Calculated properties

ZrGeSi (C2/c); DFT (PBEsol); average volume per atom 16.9 Å^3/atom
MoB-type tungsten monoboride, [110] axis strained uniaxially by -2%; SevenNet-0 (machine-learned potential); average volume per atom 10.5 Å^3/atom [observed: unstrained WB (I41/amd): volume = 10.27 Å³/atom (diffraction)]
TaWMo4P6 (Pmm2), +0.8% biaxial strain in the (010) plane; DFT (PBEsol); average volume per atom 14.5 Å^3/atom
tetragonal CuMnSb (I-4m2), [110] axis strained uniaxially by +2%; SevenNet-0 (machine-learned potential); average volume per atom 19.1 Å^3/atom
Pb4S2SeTe (R3m); MACE-MPA-0 (machine-learned potential); average volume per atom 29.9 Å^3/atom
monoclinic niobium(V) oxide (P2_1/m), [100] axis strained uniaxially by +2.4%; PBE+D3(BJ); average volume per atom 12.9 Å^3/atom [observed: unstrained Nb2O5 (C2/c): volume = 11.91 Å³/atom (diffraction)]
tetragonal N4Si2Zr (I-42d); DFT (PBE); average volume per atom 10.7 Å^3/atom
rock-salt HfC (Fm-3m); DFT (PBE); average volume per atom 12.5 Å^3/atom
orthorhombic ordered Zr0.375Ti0.625Si (Pmm2), pressure: 2 GPa; DFT (PBE); average volume per atom 15.9 Å^3/atom
NaBiTi2O6 (R3), +0.8% uniaxial strain along [0001]; DFT (r2SCAN); average volume per atom 11.8 Å^3/atom
monoclinic ordered Hf0.5Zr0.5O2 (Pc), (010) in-plane biaxial strain of +0.5%; vdW-DF2; average volume per atom 12.6 Å^3/atom
monoclinic CrP3Si3 (P2_1); DFT (PBE); average volume per atom 17.3 Å^3/atom
orthorhombic As3InO4Se2 (Amm2); MACE-MPA-0 (machine-learned potential); average volume per atom 15.4 Å^3/atom
InGa2Al5N8 (P-42m); DFT (PBE); average volume per atom 11.5 Å^3/atom
orthorhombic MoSi4Ti (Amm2), (001) in-plane biaxial strain of +2%; DFT (PBE); average volume per atom 14.4 Å^3/atom
tetragonal Cd4SSeTe2 (P4/mmm); DFT (PBE); average volume per atom 25.7 Å^3/atom
orthorhombic lithium copper vanadate, (010) in-plane biaxial strain of -3%; DFT-LDA (remark: doubtful: the cell isn't fully relaxed); average volume per atom 9.2 Å^3/atom [observed: unstrained LiCuVO4 (Imma): volume = 10.29 Å³/atom (diffraction)]
HfTaC2 (P-4m2), -1% biaxial strain in the (100) plane; PET-OMat-S (machine-learned potential); average volume per atom 14.8 Å^3/atom
trigonal ordered Sn0.25Si0.75C (P3m1); GFN1-xTB (tight binding); average volume per atom 11.7 Å^3/atom
Pb3SnO4 (Pm), +1% biaxial strain in the (001) plane; DFT-LDA; average volume per atom 17.7 Å^3/atom
trigonal EuN2Sn (P3m1), (0001) in-plane biaxial strain of +0.8%; MACE-MPA-0 (machine-learned potential); average volume per atom 18.0 Å^3/atom
TiRuO4 (P21/c); DFT (PBE); average volume per atom 9.8 Å^3/atom
2H-tantalum disulfide; PBE+rVV10L; average volume per atom 19.9 Å^3/atom [observed: volume = 19.18 Å³/atom (diffraction)]
rhombohedral BiS3Sb (R3m), [1-100] axis strained uniaxially by +1.5%; vdW-DF-cx; average volume per atom 25.0 Å^3/atom